BaNbMnAs2 (I-4m2), (100) surface, film thickness 4.0 Å / PBE / density of states within about 0.2 eV of the Fermi level 0.477 states/eV per atom / spin polarisation near the Fermi level -78.69 % / largest spin moment on one atom 3.592 μB
SnPS3 (R-3), sheet, 1L / r2SCAN+rVV10 / hole mass (harmonic mean over directions) 0.475 m_e
MgHg2STe2 (P3m1), (11-20) surface, film thickness 4.5 Å / HSE06 / ionization energy 6.00 eV
1T-FeCl2 (P-3m1) / rev-vdW-DF2 / net magnetic moment 1.33 μB/atom; vs experiment: FeCl2 (R-3m): saturation moment per atom 1.467 μB (single crystal, in a saturating field, 4.2 K, saturation magnetisation above the metamagnetic transition)
Ir2PtCoSi4 (Pm) / PBEsol / lattice constant a 5.377 Å / lattice constant b 3.348 Å / lattice constant c 6.087 Å / density 11.38 g/cm³ / mean distance to the nearest neighbour 2.354 Å / mean distance from Co to its 10 nearest neighbours 2.575 Å
Sr4SSe3 (R-3m), (10-10) surface, 5.0 Å film / PBEsol / electron affinity 3.44 eV
Ta5Si3 (Fmmm), neutral Si vacancy (10-fold site), 32-atom cell, Si-rich / r2SCAN / formation energy 4.21 eV
PtPd3Si4 (Cmc21) / r2SCAN / lattice constant a 7.005 Å / lattice constant b 12.14 Å / lattice constant c 5.592 Å / density 8.755 g/cm³ / mean distance to the nearest neighbour 2.434 Å / mean distance from Si to its 8 nearest neighbours 2.587 Å
V2MoWO8 (P1) / MACE-MPA-0 (machine-learned potential) / elastic Debye temperature 503.6 K
NbMo2 (P-3m1), (10-10) surface, film thickness 15.5 Å / r2SCAN+rVV10 / computed band gap 0.00 eV
AgAl (P2/m), (100) surface, film thickness 8.6 Å / PBEsol+D3(BJ) (remark: doubtful: it includes the strain energy of another functional's geometry) / surface energy 1.62 J/m2
rhombohedral Sb2Se3 (R-3m), neutral Sb vacancy, 35-atom cell / PBE+D3(BJ) / mean outward shift of the defect site's first shell of neighbours -0.005 Å / largest shift of a host atom 0.133 Å
D022-TiGa3 / LDA (remark: doubtful: it includes the strain energy of another functional's geometry) / formation energy -0.43 eV/atom
TaNbCN (Pmm2), neutral missing C atom (v(C)), 32-site supercell, all Δμ = 0 relative to the elemental phases / PET-OMat-S (machine-learned potential) / formation energy 2.12 eV
LuSc3S4 (Pm-3m) / PBE / bulk modulus 100 GPa
HfZrN2 (C2/m), (010) surface, film thickness 8.1 Å / PBE / surface energy 2.66 J/m2
TiVSi4 (P21/m) / PBEsol / density of states within about 0.4 eV of the Fermi level 0.495 states/eV per atom
Al4As3P (P-43m) / GFN1-xTB (tight binding) / shear modulus (Hill average) 30.46 GPa / Young's modulus (Hill average) 79.59 GPa / highest zone-centre vibration of the computed cell 386.3 cm⁻¹ / energy of mixing from AlAs and AlP in the F-43m structure -20.07 meV/atom / Poisson's ratio (Hill average) 0.306 / Vickers hardness (empirical estimate) 4.600 GPa
Ti3NbAl2C2 (P3m1), (11-20) surface, 4.6 Å film / PBE / density of states within about 0.2 eV of the Fermi level 0.753 states/eV per atom
TiTaRu2 (P4/mmm) / PBE (remark: doubtful: it includes the strain energy of another functional's geometry) / formation energy -0.54 eV/atom
Ge2NPO (Cc), (010) surface, film thickness 9.3 Å / PBEsol / ionization energy 5.72 eV
In3GaN4 (P3m1), neutral missing N atom (v(N)) (site 4 of 4), 32-site supercell, all Δμ = 0 relative to the elemental phases / LDA (remark: doubtful: it includes the strain energy of another functional's geometry) / formation energy 1.93 eV
TaSi3C4 (P3m1), neutral Ta on the Si site (Ta(Si)) (site 1 of 3), 32-site supercell, all Δμ = 0 relative to the elemental phases / AM05 (remark: doubtful: it includes the strain energy of another functional's geometry) / formation energy 1.97 eV
HfZrVTe6 (Cm), sheet, 1L / PBE+D3(BJ) / formation energy -0.49 eV/atom